Simulation summary

crystal, symmetry, system, method, remark, result, experiment
PbSn₂O₃, Pmmn, "2D sheet, 2 layers", LDA, -, electron affinity 3.56 eV, -
Co₃Ni₃Sb₂, P4mm, -, WC, "doubtful: the average over energy may be far from the value at the Fermi level itself, and can even change the other way", spin polarisation near the Fermi level -12.08 %, -
GaAl₄N₅, R3m, "Al_Ga⁰ center, 40-atom cell, from the pure elements", PBE+D3(BJ), doubtful: it includes the strain energy of another functional's geometry, formation energy -1.94 eV, -
WMoS₂Se₂, Pm, "2D sheet, 2 layers", LDA, -, ionization energy 5.44 eV, -
Bi3SbTe6, Cm, "sheet, 1 layer", PBE+D3(BJ), doubtful, hole mass (harmonic mean over directions) 0.463 m_e, -
Fe2CoNi, P4/mmm, "(110) surface, 6.0 Å film", r2SCAN, doubtful: it includes the strain energy of another functional's geometry, surface energy 2.10 J/m2, -
ScAl₃N₄, Pm3̄m, "Vac_Al⁰ center, 32-atom cell, from the pure elements", optB86b-vdW, doubtful: it includes the strain energy of another functional's geometry, formation energy 6.84 eV, -
3R graphite (C), -, "2D sheet, 3 layers", LDA, doubtful, work function 4.52 eV, "C (graphene, P63/mmc): work function = 4.6 eV (monolayer)"
Zr₄Nb₂C₃N₃, P3̄m1, -, PBEsol, -, density of states within about 0.4 eV of the Fermi level 0.296 states/eV per atom, -
CoFe(010) surface, Cmmm, 11.9 Å film, PBE, -, net magnetic moment 2.19 μB/atom, -
TaNbRu₂(110) surface, P4/mmm, 8.7 Å film, PBE, -, surface energy 2.37 J/m2, -
Al₄As₃Sb, Pmm2, -, PBE0@PBE, -, calculated widest gap near the Fermi level 2.163 eV; calculated gap between filled and empty levels 2.163 eV, -
Mn₃Ir, -, "film with its surfaces parallel to the (0001) planes, about 8 Å thick, with Al for the outermost Mn", LDA, -, work function 4.82 eV, -
LaBi2Pb, P4/mmm, -, MACE-MPA-0 (machine-learned potential), -, volume 31.6 Å³/atom, -
TaNbW₂SeS₇, Pm, -, rev-vdW-DF2, doubtful: it includes the strain energy of another functional's geometry, energy of mixing from TaNbW2Se8 and TaNbW2S8 in the Pmm2 structure -2.632 meV/atom, -
CdCl₂, -, "In_Cd center in a sheet, 25% In", r2SCAN, -, calculated widest gap near the Fermi level 2.654 eV; calculated gap between filled and empty levels 0.122 eV, -
Mo(110) surface, Im3̄m, 8.8 Å film, revPBE, -, density of states within about 0.2 eV of the Fermi level 0.941 states/eV per atom, -
beta-Co(001) surface, -, 19.1 Å film, PBEsol, -, density of states within about 0.2 eV of the Fermi level 1.129 states/eV per atom; spin polarisation near the Fermi level -73.63 %; largest spin moment on one atom 1.845 μB, -
NbNiSi, F-43m, "(110) surface, 9.9 Å film", r2SCAN, doubtful: it includes the strain energy of another functional's geometry, surface energy 1.85 J/m2, -
Ta₂Nb₂Mo₂C₃(001) surface, C2/m, 20.9 Å film, PBE, -, density of states within about 0.2 eV of the Fermi level 0.474 states/eV per atom, -
2H-SnS₂, P3̄m1, -, PBE+D3, doubtful: it includes the strain energy of another functional's geometry, formation energy -0.48 eV/atom, formation enthalpy = -167.4 kJ/mol (298 K)
LiGaO₂(001) surface, I4₁/amd, 4.3 Å film, HSE06, -, calculated smallest direct gap 2.960 eV, "LiGaO2 (Pna21): optical gap = 5.6 eV (at an unstated temperature, on a sample made by ion exchange)"
Sn₃PbSe₂S₂, P4/mmm, -, LDA, -, bulk modulus 65 GPa, -
K₂Mg₃Ga₃, R3m, "Mg_Ga⁰ center (next to 4 Ga and 4 K), 32-atom cell, from the pure elements", PBEsol, -, formation energy -0.05 eV, -